| Crystal | Symmetry | Case | measured | Method | Remark | Electron effective mass [m_e] |
|---|---|---|---|---|---|---|
| tetragonal Ca2ZnAs2 | I4/mmm | - | - | TASK | doubtful | 0.47 |
| rock-salt sodium fluoride | - | -3% axial strain along [110] at fixed cross-section | - | r2SCAN+D4 | - | 0.57 |
| trigonal ordered Sc0.5Al0.5N | P3m1 | - | - | PBE | doubtful | 0.30 |
| tetragonal ordered Ga0.5In0.5P | P-4m2 | - | Ga0.5In0.5P (alloy, F-43m): electron mass = 0.092 m_e (film, optically detected cyclotron resonance) | PBEsol | - | 0.08 |
| wurtzite germanium carbide | P63mc | - | - | WC | - | 0.34 |
| antifluorite disodium telluride | - | at p = 4 GPa | - | PBE | - | 0.22 |
| MgZnSe2 | R-3m | - | - | WC | - | 0.22 |
| 2H-stannic sulfide | P-3m1 | - | - | LDA | - | 0.36 |
| aluminium arsenide | - | at p = 1.5 GPa | AlAs (zincblende, F-43m) at ambient pressure: electron mass = 0.35 m_e (300 K) | revPBE | - | 0.31 |
| lithium fluoride | - | +1% isotropic strain within the (111) plane | - | revPBE | - | 0.88 |
| Ruddlesden-Popper Sr2TiO4 | I4/mmm | -1% biaxial strain in the (001) plane | - | PBEsol | doubtful | 0.57 |
| B3 zinc monoxide | - | -1.2% strain applied along the [110] axis | unstrained ZnO (P63mc): electron mass = 0.28 m_e (density-of-states) | r2SCAN | - | 0.18 |
| wurtzite AlN | P63mc | -2.25% biaxial strain in the (0001) plane | - | PBEsol | - | 0.31 |
| indium monophosphide | - | -1.2% strain applied along the [110] axis | unstrained InP (F-43m): electron mass = 0.077 m_e (at Γ) | PBEsol | - | 0.05 |
| tetragonal thallium indium selenide | - | - | - | PBEsol | - | 0.37 |
| cadmium(II) telluride | - | -0.5% isotropic strain within the (110) plane | unstrained CdTe (F-43m): electron mass = 0.1 m_e (298 K) | AM05+SOC | - | 0.05 |
| TiSi3C4 | P-4m2 | +2% biaxial strain in the (001) plane | - | PBE | - | 0.39 |
| rock-salt strontium monosulfide | - | - | - | optB88-vdW | - | 0.45 |
| tetragonal Sc2GaN3 | I4/mmm | - | - | LDA | doubtful: the gap is so narrow that the bands may be inverted | 0.21 |
| antifluorite dipotassium telluride | - | - | - | PBEsol+D3 | - | 0.28 |
| cubic B4SbP3 | P-43m | - | - | PBEsol+D3(BJ) | - | 0.29 |
| wurtzite magnesium selenide | P63mc | +1% isotropic strain within the (0001) plane | - | PBE | - | 0.20 |
| cubic CsHgF3 | Pm-3m | at the lattice parameters of CsCdF3 | - | LDA+SOC | - | 0.32 |
| rhombohedral ordered Ga0.5Al0.5N | R3m | at p = 1.5 GPa | - | PBEsol+SOC | - | 0.23 |
| magnesite (magnesium carbonate) | R-3c | biaxially strained by +1% in the (0001) plane, cell otherwise fixed | - | PBE+D4 | - | 1.13 |
| sellaite (magnesium difluoride) | - | +1% strain applied along the [001] axis | - | PBEsol+D3 | - | 0.51 |
| rhombohedral MgSiS3 | R-3 | - | - | mBJ | - | 0.60 |
| cubic trilithium antimonide | - | biaxially strained by +1.6% in the (001) plane, cell otherwise fixed | - | r2SCAN | - | 0.36 |
| anatase titanium(IV) oxide | - | biaxially strained by +2% in the (001) plane, cell otherwise fixed | unstrained TiO2 (anatase, I41/amd): electron mass = 1 m_e (smallest effective mass, slightly oxygen-deficient) | GFN1-xTB (tight binding) | doubtful | 1.16 |
| defect chalcopyrite HgIn2Te4 | I-4 | - | - | PBE | - | 0.06 |
| MgAl2GeN4 | I-4 | - | - | PBEsol | - | 0.27 |
| LiZnP | F-43m | at 4 GPa | - | LDA (VWN) | - | 0.31 |